DFT results

## tremolite (Ca<sub>2</sub>Mg<sub>5</sub>Si<sub>8</sub>O<sub>22</sub>(OH)<sub>2</sub>)
DFT-PBEsol results
remark: of the electrons alone, at long wavelengths
refractive index: 1.67
birefringence magnitude: 0.0363
measured: refractive index = 1.62 (tremolite, at 589 nm, single value for birefringent crystal), size of the birefringence = 0.0265 (tremolite, single crystal)

## TaPt<sub>3</sub> in P2<sub>1</sub>/m
HSEsol results
ΔH<sub>f</sub>: -0.88 eV per atom

## Pd<sub>3</sub>P<sub>2</sub>S<sub>8</sub> in P-3m1
BLYP results
remark: it relaxed far from the starting structure
ΔH<sub>f</sub>: -0.35 eV per atom

## Ba<sub>3</sub>Dy<sub>2</sub>P<sub>4</sub>S<sub>16</sub> in Pbcn
revPBE+D3 results
atomic volume: 23.8 Å3/atom
measured: volume = 24.72 Å³/atom (293 K, diffraction)

## GdScS<sub>3</sub> in Pnma
rev-vdW-DF2 results
atomic volume: 21.2 Å3/atom
measured: volume = 21.24 Å³/atom (diffraction)

## Rb<sub>3</sub>Ti<sub>3</sub>O(PO<sub>4</sub>)<sub>3</sub>(P<sub>2</sub>O<sub>7</sub>) in Pca2<sub>1</sub>
B3LYP results
lattice constant a: 18.557 Å
lattice parameter b: 6.347 Å
c lattice constant: 14.970 Å
measured: a = 18.297, b = 6.304, c = 14.794 Å (orthorhombic, single crystal, 296.15 K, single-crystal XRD, on the paper's own axes)

## K<sub>2</sub>Au<sub>2</sub>SnS<sub>4</sub> in P-1
LAK results
lattice constant a: 7.441 Å
lattice parameter b: 8.232 Å
c lattice constant: 9.374 Å
interaxial angle alpha: 71.77 deg
∠(a, c): 82.24 deg
lattice angle γ: 68.65 deg

## CsYHgSe<sub>3</sub> in Cmcm
PBE0 results
ΔH<sub>f</sub>: -1.44 eV per atom

## Laves phase CsBi2 in Fd-3m
DFT (LDA) results
lattice constant a: 9.511 Å
measured: a = 9.746 Å (C15)

## Zr<sub>5</sub>Ge<sub>3</sub> in P6<sub>3</sub>/mcm
r2SCAN+rVV10 results
atomic volume: 19.7 Å3/atom

## KTP-type KTiO(AsO<sub>4</sub>)
PBE0 results
theoretical band-gap energy: 5.80 eV
measured: optical gap = 3.15 eV (along c, polarized transmission)

## Mg3Al2Si3O12 in Ia-3d
SCAN results
atomic volume: 9.3 Å3/atom
measured: volume = 9.39 Å³/atom (293 K, diffraction)

## K2Hg3Sn2S8 in Aea2
BLYP results
atomic volume: 33.1 Å3/atom
measured: volume = 27.20 Å³/atom (293 K, diffraction)

## wurtzite CdSe in P63mc
DFT-r2SCAN results
ε<sub>s</sub>: 9.8
measured: static permittivity = 10.6 (hexagonal, 298 K)

## cubanite (CuFe<sub>2</sub>S<sub>3</sub>)
HSEsol results
spin magnetic moment of Fe: 3.50 μB
measured: ordered moment = 3.2 μB (orthorhombic cubanite, single crystal, for Fe, neutron diffraction)

## tetragonal SrC<sub>2</sub>
PBE+D3 results
lattice constant a: 4.077 Å
c lattice constant: 6.766 Å
measured: a = 4.11, c = 6.68 Å (tetragonal)

## SbF<sub>3</sub> in Ama2
DFT-PBEsol results
theoretical minimum direct band gap: 4.69 eV

## Cd<sub>2</sub>SiO<sub>4</sub> in Fddd
revPBE results
bulk modulus K: 97 GPa
measured: bulk modulus = 119.2 GPa (single crystal, 298 K, single-crystal X-ray diffraction in a diamond-anvil cell to 9.51 GPa)

## C16 Zr<sub>2</sub>Ni
B3LYP results
lattice constant a: 6.493 Å
c lattice constant: 5.349 Å
measured: a = 6.509, c = 5.259 Å (303 K, powder XRD)

## hcp Er
revPBE+D3 results
elastic stiffness c33: 94.3 GPa
elastic stiffness c44: 30.7 GPa
elastic stiffness c66: 31.4 GPa
measured: C33 = 85.5 GPa (hcp, single crystal, 298 K, adiabatic), C44 = 27.53 GPa (hcp, 300 K)

## AsSeI in P2<sub>1</sub>/c
PBE+D3 results
atomic volume: 28.1 Å3/atom
measured: volume = 30.09 Å³/atom (diffraction)

## T′-Nd<sub>2</sub>CuO<sub>4</sub> in I4/mmm
rVV10 results
remark: 4f moments left out
spin magnetic moment of Cu: 0.07 μB
measured: ordered moment = 0.4 μB (single crystal, for Cu, 78 K, neutron diffraction)

## ZnAs<sub>2</sub> in P2<sub>1</sub>/c
DFT-HSE06 results
theoretical band-gap energy: 0.92 eV
measured: band gap = 0.98 eV (300 K, exciton line in transmission plus binding energy)

## Co<sub>2</sub>B in I4/mcm
DFT (LDA) results
atomic volume: 8.1 Å3/atom
measured: volume = 8.85 Å³/atom (diffraction)